compound  symmetry  system  method  remark  result  measured
SnWO5  I4mm  -  HSE06@PBE  -  computed band-gap energy 4.03 eV  -
Pd2SbHg  Fm-3m  -  DFT (PBEsol)  -  bulk modulus B 130 GPa  -
orthorhombic perovskite KNbO3  -  initial structure: Pm  r2SCAN meta-GGA  doubtful: it includes the strain energy of another functional's geometry  total-energy difference E − E_Pm-3m -14.31 meV/atom  -
TaW3  Ama2  -  DFT (PBE)  -  computed band-gap energy 0.00 eV  -
RuTaTe4  P2/m  -  rev-vdW-DF2  -  avg. NN distance at the Ru site (6 neighbors) 2.696 Å  -
hcp Li  P63/mmc  +2% axial strain in the [11-20] direction  DFT (PBE)  doubtful  wavenumber of the lowest-lying optical phonon at the Brillouin zone centre (negative if imaginary) 117.7 cm⁻¹  -
ordered WS0.5Se1.5  P-3m1  P-3m1 ordering, 20% unlike pairs  GFN1-xTB (tight binding)  -  volume 18.3 Å3/atom  -
In2S2Te  I4/mmm  -  r2SCAN meta-GGA  -  cell parameter a 4.845 Å; unit-cell edge length c 10.19 Å; theoretical density 5.851 g/cm³; mean nearest-neighbour (NN) spacing 2.837 Å  -
ZrPtGe  F-43m  -  DFT (PBE)  -  bulk modulus B 154 GPa  -
ordered RuGe0.5Si0.5  P21  +0.75% axial strain in the [010] direction  r2SCAN meta-GGA  -  volume 13.7 Å3/atom  -
AlBAs2  C2/m  -  rVV10  -  computed band-gap energy 0.00 eV  -
wurtzite GaN  -  -  PET-MAD-S 1.6 (machine-learned potential)  -  Voigt–Reuss–Hill shear modulus 109.5 GPa; Hill-averaged Young's modulus 275.1 GPa; elastic stiffness constant C11 348.1 GPa; elastic stiffness constant C12 126.2 GPa; elastic stiffness constant C13 91.93 GPa; elastic stiffness constant C33 381.6 GPa  shear modulus 118 GPa, Young's modulus 305 GPa (hexagonal, Voigt average of measured single-crystal stiffnesses), C11 390 GPa (single crystal, 300 K), C12 145 GPa (single crystal, 300 K), C13 106 GPa (single crystal, 300 K), C33 398 GPa (wurtzite)
TaNbV2O10  Pm  under +3.38% shear between [010] and [100]  HSE06 hybrid DFT  -  computed band-gap energy 3.10 eV  -
Li2FeZrF8  I-4  -  PBE+U  -  E_f -3.44 eV per atom  -
ZrSSe  C2/m  -  PBE+D3(BJ)  without LO-TO splitting  highest optical phonon frequency at Γ 311 cm⁻¹  -
CdZn3S2Te2  Cmm2  -1% (010) biaxial strain  PET-MAD-S 1.6 (machine-learned potential)  -  energy difference ΔE with respect to the unstrained lattice 1.487 meV/atom; average in-plane stress (tensile positive) -0.940 GPa  -
LiMnPO4  Pnma  +1.2% biaxial strain in the (001) plane  DFT (PBE)  -  magnetic moment per atom 0.71 Bohr magnetons per atom  -
Sn2CGe  R3m  -  DFT (PBEsol)  -  E_f 0.64 eV per atom  -
ordered Cd0.25Zn0.75O  Pm  -1% axial strain in the [010] direction  DFT (PBEsol)  -  volume 12.8 Å3/atom  -
MgCdZn2O4  P3m1  -  DFT (PBEsol)  without LO-TO splitting  highest optical phonon frequency at Γ 584 cm⁻¹  -
Ca2CuBiO4  P4/mmm  -  DFT (PBE)  -  electronic density of states near the Fermi level (within about 0.2 eV) 0.203 states/eV per atom  -
Ru4PbSi3  R3  -  rSCAN  -  volume 14.6 Å3/atom  -
Ti2Ni2GeSi  P21/m  -  r2SCAN meta-GGA  doubtful: the average over energy may be far from the value at the Fermi level itself, and can even change the other way  electronic density of states near the Fermi level (within about 0.4 eV) 0.485 states/eV per atom  -
Al2AsSb  P3m1  +2% uniaxial strain along [1-100]  PET-OMAD-S+D3(BJ) (machine-learned potential)  without LO-TO splitting  highest optical phonon frequency at Γ 360 cm⁻¹  -
SrCaSn2O6  P4/mmm  -  rigid-ion Morse (force field)  without LO-TO splitting  highest optical phonon frequency at Γ 783 cm⁻¹  -
In3PSb2  P3m1  -  DFT (PBE)  -  bulk modulus B 42 GPa  -
B2 AlRu  -  -  PET-MAD-S 1.6 (machine-learned potential)  without LO-TO splitting  highest optical phonon frequency at Γ 320 cm⁻¹  -
ordered MgS0.875Se0.125  P3m1  -0.5% axial strain in the [0001] direction  PET-OMat-S (machine-learned potential)  -  energy difference ΔE with respect to the unstrained lattice 0.128 meV/atom; stress along the uniaxial loading direction (positive for tension) -0.339 GPa  -
ordered Cd0.5Zn0.5O  P-4m2  -  DFT-LDA  -  Voigt–Reuss–Hill shear modulus 23.31 GPa; Hill-averaged Young's modulus 66.20 GPa; elastic stiffness constant C11 185.7 GPa; elastic stiffness constant C12 91.18 GPa; elastic stiffness constant C13 133.0 GPa; elastic stiffness constant C33 161.4 GPa  -
NaI  Fm-3m  +1% (111) biaxial strain  DFT (PBE)  -  mh* (harmonic average over directions) 0.838 mₑ; energy difference ΔE with respect to the unstrained lattice 0.579 meV/atom; average in-plane stress (tensile positive) 0.258 GPa  -
MnPSe3  R-3  at 2 gigapascals  rev-vdW-DF2  -  relative volume change -6.055 %  -
ordered Hf0.5Ti0.5O2  P-4m2  -  r2SCAN meta-GGA  -  volume 10.4 Å3/atom  -